Benchmark for SbCl5 (P63/mmc)

Lattice constant a. In the lab it is 7.414 Å and 7.49 Å (hexagonal). Calculations give 7.55 Å with HSE06+D3.

Volume. In the lab it is 32.43 Å³/atom (diffraction) and 31.50 Å³/atom (diffraction). Calculations give 30.66 Å³/atom with r2SCAN+D3(BJ), 33.05 Å³/atom with HSE06+D3, 30.64 Å³/atom with r2SCAN+rVV10, 31.74 Å³/atom with PBE+D3, 31.05 Å³/atom with optB86b-vdW, 31.21 Å³/atom with rev-vdW-DF2, 31.4 Å³/atom with r2SCAN+D4, 30.78 Å³/atom with MACE-MPA-0+D3(BJ) (machine-learned potential), 28.05 Å³/atom with DFT (LDA), 34.84 Å³/atom with HSEsol and 28.7 Å³/atom with PET-OMAD-S+D3(BJ) (machine-learned potential).

Lattice constant c. In the lab it is 8.01 Å (hexagonal) and 7.94 Å (diffraction). Calculations give 8.034 Å with HSE06+D3.